Heusler SnFe$_{2}$Ti, (110)-oriented surface, 4.2-Å-thick slab by PBEsol (remark: doubtful) => mean distance to the nearest neighbour 2.320 Å, distance between the film's outermost nuclei 2.830 Å, shortest distance between two atoms 2.229 Å
rhombohedral ScGeSbTe$_{4}$ (#160) by RPBE (remark: doubtful: the gap is so narrow that the bands may be crossed or inverted) => calculated band gap 0.14 eV
YIn2N3 (Immm), (010) surface, 4.8 Å film by PBE0@PBE => calculated smallest direct gap 2.026 eV
monoclinic ordered NiGe$_{0.5}$Si$_{0.5}$ (#4), (100)-oriented surface, 14.0-Å-thick slab by PW91 => calculated band gap 0.00 eV
zinc-blende AlAs (F-43m), (110) surface, 4.0 Å film by PBEsol => surface energy 0.67 J/m2
tetragonal Al-Ag compound AlAg (#123) by PBEsol (remark: doubtful: it includes the strain energy of another functional's geometry) => energy of mixing from Al and Ag in the Fm-3m structure -41.09 meV/atom
Ta3N5 (Cmcm) by WC => formation energy -1.42 eV/atom; vs experimental value: formation enthalpy -849.8 kJ/mol (powder, high-temperature oxide melt drop solution calorimetry)
monoclinic silver oxide AgO (#14), (001)-oriented surface, 10.7-Å-thick slab by revTPSS (remark: doubtful: it includes the strain energy of another functional's geometry) => surface energy 0.89 J/m2
wurtzite GaP, (10-10)-oriented surface, 6.7-Å-thick slab by PBE0@PBE => calculated band gap 2.97 eV; vs experimental value: GaP (P63mc): band gap 2.19 eV (nanostructure, film, 10 K, photoluminescence excitation)
monoclinic ordered Ga$_{0.4}$Al$_{0.6}$Sb (#8), neutral missing Al atom (site 1 of 3), supercell of 30 atoms by LDA => calculated gap between filled and empty levels 0.000 eV
rhombohedral ordered InSe$_{0.5}$S$_{0.5}$ (#160), nanosheet, 4 layers thick by r²SCAN+rVV10 => calculated band gap 1.18 eV
Ga3PAs2 (P63mc) by PBEsol => lattice constant a 3.934 Å, lattice constant c 19.48 Å